Simulation summary

When In2Ir2La (space group I4/mmm, No. 139) is calculated with DFT-PBEsol, the ΔE_f is -0.40 eV per atom.
When BaMg2O8P2 (space group P-3, No. 147) is calculated with BEEF-vdW (remark: doubtful: it includes the strain energy of another functional's geometry), the ΔE_f is -2.81 eV per atom.
We ran DFT-HSE06 on HfScSn (space group P4/nmm, No. 129) (remark: doubtful: it includes the strain energy of another functional's geometry) and found that its ΔE_f is -0.57 eV per atom.
When Bi2Sb4SeTe8 (space group Cm, No. 8) is calculated with PBEsol+D3 (remark: doubtful: it includes the strain energy of another functional's geometry), the ΔE_f is -0.17 eV per atom.
We ran PBEsol+D3(BJ) on AlCu4Ga3Se2Te6 (space group P1, No. 1) (remark: doubtful: it includes the strain energy of another functional's geometry) and found that its ΔE_f is -0.19 eV per atom.
When MgAg2SiS4 (space group I-42m) is calculated with PET-MAD-S 1.6+D3(BJ) (machine-learned potential), the ΔE_f is -0.82 eV per atom.
We ran MACE-MPA-0 (machine-learned potential) on ordered LaSe0.75S1.25 (space group P1, No. 1) and found that its ΔE_f is -1.82 eV per atom.
When Cu2FeRh (space group I-4m2, No. 119) is calculated with DFT-r2SCAN, the ΔE_f is -0.03 eV per atom.
When Cr2Mn (space group P-3m1) is calculated with DFT-PBEsol, the ΔE_f is 0.03 eV per atom.
When NbNi3 (space group Pmmn, No. 59) is calculated with DFT-PBEsol, the ΔE_f is -0.33 eV per atom. In experiments on NbNi3 (Pmmn), the formation enthalpy is -127.2 kJ/mol (powder, calorimetry).
We ran BEEF-vdW on 1T-palladium diselenide (remark: doubtful: it includes the strain energy of another functional's geometry) and found that its ΔE_f is -0.20 eV per atom.
We ran DFT (LDA) on HfSSe (space group Cm, No. 8) (remark: doubtful: it includes the strain energy of another functional's geometry) and found that its ΔE_f is -1.60 eV per atom.